| Compound | Space group | System | Functional | Theoretical band gap [eV] | lab value |
|---|---|---|---|---|---|
| Y₃Si₂F | P4̄m2, no. 115 | - | HSEsol | 0.00 | - |
| KLaTi₂O₆ (potassium lanthanum titanium oxide) | Amm2, no. 38 | under an applied pressure of 4 GPa | PBE0 | 4.03 | - |
| AuAg₃In intermetallic | R3m, no. 160 | (0001)-plane biaxial strain: -1.5% | DFT-LDA | 0.00 | - |
| CoNiSi₂ (cobalt nickel silicide) | Pmn2₁, no. 31 | +2.25% [001]/[010] shear strain | DFT-LDA | 0.00 | - |
| MoRe₂O₉ (molybdenum rhenium oxide) | P4/mmm, no. 123 | (100)-plane biaxial strain: +1% | DFT (PBEsol) | 0.00 | - |
| InScN2 | Pna21 | - | DFT (PBEsol) | 2.02 | - |
| 4H-SiC | P63mc | +1.5% biaxial strain in the (0001) plane | TASK | 2.93 | unstrained SiC (4H polytype, P63mc): band gap = 3.26 eV |
| ScTaC₂ (scandium tantalum carbide) | P6₃/mmc, no. 194 | - | DFT (PBE) | 0.00 | - |
| Mg3HgO4 | Cmmm | - | HSE06@PBE | 2.06 | - |
| CuAu-ordered GaP₀.₅As₀.₅ | - | (100)-plane biaxial strain: -1% | GW (G0W0 from PBE) | 1.60 | unstrained GaP0.5As0.5 (alloy, F-43m): band gap = 2.0 eV (300 K) |
| AlVGe₂ (aluminum vanadium germanide) | R3m, no. 160 | under an applied pressure of 5 GPa | TPSS | 0.00 | - |
| TiSSe | P2/m | - | DFT (PBE) | 0.00 | - |